DFT results

## orthorhombic AuPd₃ (Cmmm, No. 65)
hybrid DFT (HSE06) results
remark: doubtful: it relaxed to a cell whose proportions differ from the given one's by over 8%
average volume per atom: 16 Å³/atom

## orthorhombic Ti₂Pd₂GeSi (Pmc2₁, No. 26)
HSEsol results
average volume per atom: 15 Å³/atom

## monoclinic C₂N₄O₄S₃ (C2/c, No. 15), under biaxial strain of -1% in the (001) plane
HSE06+D3 results
average volume per atom: 16 Å³/atom
experiment: unstrained C2N4O4S3 (C2/c): volume 15.61 Å³/atom (293 K, diffraction)

## orthorhombic WAs₂ (tungsten diarsenide) (Cmc2₁, No. 36), -1% axial strain in the [001] direction
PET-MAD-S 1.6 (machine-learned potential) results
average volume per atom: 17 Å³/atom